Computed values

When Fe2NiAl3 (P4/mmm) is calculated with r2SCAN, the computed Eg is 0.00 eV. When Hf2IrSi2 (P4/mbm) (+4.5% shear deformation between [100] and [001]) is calculated with rSCAN, the computed Eg is 0.00 eV. When CoPd2 (Immm) is calculated with MS-B86bl, the computed Eg is 0.00 eV. When Cr3Ga (Pm-3n) is calculated with rSCAN, the computed Eg is 0.00 eV. When VW3C2N2 (P3m1) is calculated with OFR2, the computed Eg is 0.00 eV. When Cd5Zn2Se3Te4 (R3m) (+3.38% shear deformation between [1-100] and [11-20]) is calculated with HSE06, the computed Eg is 0.95 eV. We ran HSE03+SOC on Au2InPd7Sn2 (Cm) (fixed Au2AgPd7Sn2 cell) and found that its computed Eg is 0.00 eV. When LuScTa2O8 (P2) ((100) in-plane biaxial strain of +1.5%) is calculated with r2SCANh, the computed Eg is 5.47 eV. Experiment gives LaHfNO2 (Pnma) at ambient pressure a band gap of 3.35 eV. We ran PBEsol on LaHfNO2 (Pmma) (at p = 5 GPa) and found that its computed Eg is 1.27 eV. We ran HSE06@PBE on ordered Zr0.75Hf0.25O2 (Pmm2) (+4.5% shear deformation between [100] and [010]) and found that its computed Eg is 5.98 eV. We ran optPBE-vdW on C6H6Te6 (P21/c) and found that its computed Eg is 1.81 eV. When CoPtNi2Si4 (I4mm) ((001) in-plane biaxial strain of -2.4%) is calculated with r2SCAN+rVV10+SOC, the computed Eg is 0.00 eV.